PBEsol gives ZnCN2 (space group I-42d) (-0.5% uniaxial strain along [110]) a V/N of 13.0 A^3/atom. As measured, unstrained ZnCN2 (I-42d) has a volume of 13.16 Å³/atom (293 K, diffraction).

rev-vdW-DF2 predicts that MgTaIr2 (space group I4/mmm) has a V/N of 15.5 A^3/atom.

PBEsol predicts that Ge3Si3C2 (space group R3m) has a near-Fermi-level density of states (DOS, window half-width ≈ 0.2 eV) of 0.172 states/eV per atom.

r2SCAN gives Ba4Se3Te (space group I4/mmm) (uniaxial ε_[110] = +1%, ε⊥ = 0) an energy relative to the unstrained structure of 0.738 meV/atom and a uniaxial stress σ (positive in tension) of 0.608 GPa.

WC predicts that Pd2GeSi (space group Fm-3m) has a near-Fermi-level density of states (DOS, window half-width ≈ 0.2 eV) of 0.413 states/eV per atom and a ⟨vF⟩ of 8.269 10⁵ m/s.

HSE06 predicts that Ti4CN2 (space group I-4m2) has a heat of formation of -1.41 eV/atom.

MACE-MPA-0 (machine-learned potential) gives K3RbLi2Bi2 (space group Pm) an isotropic shear modulus μ (Hill approximation) of 6.60 GPa, an aggregate Young's modulus Y (VRH) of 16.97 GPa, a maximum zone-centre vibrational frequency of the computational cell of 411.4 cm^-1, a mixing energy relative to Rb2LiBi and K2LiBi in the Cmcm structure of 2.476 meV/atom, a Poisson's ratio (Hill) of 0.286 and a longitudinal wave velocity of the polycrystalline aggregate of 2.535 km/s.

SevenNet-0 (machine-learned potential) predicts that Hf6N2O (space group P-31m) has a bulk elastic modulus of 182 GPa.

r2SCAN+D3(BJ) predicts that α-SeO2 (-3% (001) biaxial strain, out-of-plane dimension fixed) has an energy relative to the unstrained structure of 5.839 meV/atom and a mean biaxial stress (tension positive) of -2.365 GPa.

r2SCAN+rVV10 predicts that ZrMn2O6 (space group P-31m) (remark: not the ground state) has a heat of formation of -2.66 eV/atom.

HSE06 gives Au2Pt (space group Immm) (same cell size and shape as Rh2Pt) a lowest Γ-point phonon frequency excluding acoustic modes (imaginary reported as negative) of 126.0 cm^-1.

PET-OMAD-S (machine-learned potential) gives LiHS (space group Ama2) a V/N of 15.1 A^3/atom. In experiments on LiHS (Ama2), the volume is 15.90 Å³/atom (diffraction).

r2SCAN+D3(BJ)-ATM gives stannite Zn2CuInS4 (space group I-42m) (remark: doubtful) an average high-frequency dielectric constant of 6.552 and a mean long-wavelength refractive index of 2.560.

r2SCAN gives FeMo3Al2 (space group P3m1) (remark: not the ground state) a magnetic moment per atom of 0.35 μB per atom.

PBEsol+DMFT predicts that Ba2CuO3 (space group Immm) has a maximum long-time d-shell magnetic moment in the paramagnetic phase of 0.055 μB, a largest instantaneous d-shell magnetic moment of 0.689 μB and a quasiparticle mass renormalisation of 1.199.

HISS gives YMn2Pb2 (space group I4/mmm) (remark: not the ground state) a V/N of 25.2 A^3/atom.

DD-RSH-CAM predicts that LiCuAl2Se4 (space group I-4) has a computed min. direct gap of 3.693 eV.

HSEsol gives CuGaSe2 (space group P3m1) a lowest Γ-point phonon frequency excluding acoustic modes (imaginary reported as negative) of 46.09 cm^-1.

PBEsol predicts that K4SSe (space group P4/mmm) has an effective mass of electrons of 0.33 m₀.

PBEsol gives MgSnAs2 (space group Pna2_1) (same cell size and shape as MgGeAs2) a lowest Γ-point phonon frequency excluding acoustic modes (imaginary reported as negative) of 14.91 cm^-1.

HSE06 predicts that Zn2SnSiAs4 (space group I-42m) (at 1 gigapascals) (remark: without LO-TO splitting) has a highest-frequency Γ mode without LO–TO splitting of 423 cm^-1.

PET-OMat-S (machine-learned potential) predicts that Sc3Zn2Ga (space group P-3m1) (-1.6% biaxial strain in the (0001) plane) (remark: without LO-TO splitting) has a highest-frequency Γ mode without LO–TO splitting of 243 cm^-1.

r2SCAN gives Ba2SSe (space group R-3m) (-2.4% uniaxial strain parallel to [0001]) a V/N of 34.5 A^3/atom.

r2SCAN predicts that Li2CaMg3Au6 (space group Cmmm) has an average bond length from Li to its 14 closest atoms of 3.061 Å.